First-principles data

## orthorhombic Sn2Se3S (space group Fmm2)
r2SCAN results
mean atomic volume: 25 Å³/atom

## MgSnCl6 (space group R-3)
PBEsol results
mean atomic volume: 23 Å³/atom

## tetragonal BeAg2TiS4 (space group I-42m), uniaxial [100] strain of -2%
HSE06 results
mean atomic volume: 20 Å³/atom

## monoclinic Ba2N2Br (space group C2/c)
BEEF-vdW results
mean atomic volume: 26 Å³/atom

## rhombohedral Li4AgCl5 (space group R3m), uniaxial [1-100] strain of +1%
r2SCAN results
mean atomic volume: 22 Å³/atom

## orthorhombic GaAl2N3 (space group Imm2)
PBEsol results
mean atomic volume: 11 Å³/atom

## triclinic CuAgZnSiSTe3 (space group P1)
r2SCAN results
mean atomic volume: 26 Å³/atom

## HfAs (space group P4/nmm)
PET-MAD-S 1.6 (machine-learned potential) results
mean atomic volume: 19 Å³/atom

## Ga4AsSb3 (space group Pmm2)
r2SCAN results
mean atomic volume: 27 Å³/atom

## Ta3AlC2 MAX phase, P = 4 GPa
r2SCAN results
mean atomic volume: 13 Å³/atom
expt.: Ta3AlC2 (P63/mmc) at ambient pressure: volume = 13.18 Å³/atom (293 K, diffraction)

## tetragonal TaPd2Al (space group P4/mmm), biaxially strained by -1% in the (001) plane
PET-OMat-S (machine-learned potential) results
mean atomic volume: 15 Å³/atom

## RbNaBr2 (space group R-3m)
BEEF-vdW results
mean atomic volume: 35 Å³/atom

## tetragonal NaLiSrSiO4 (space group I-4), biaxially strained by -3% in the (001) plane
CHGNet 0.3.0+D3(BJ) (machine-learned potential) results
mean atomic volume: 12 Å³/atom

## tetragonal Ta4N3 (space group I4/mmm)
r2SCAN+D3(BJ)-ATM+SOC results
mean atomic volume: 12 Å³/atom

## cubic Rb2SrCdCl6 (space group Fm-3m)
PBEsol results
mean atomic volume: 31 Å³/atom

## tetragonal CuIn2AsSe2 (space group I-4m2)
vdW-DF2 results
mean atomic volume: 29 Å³/atom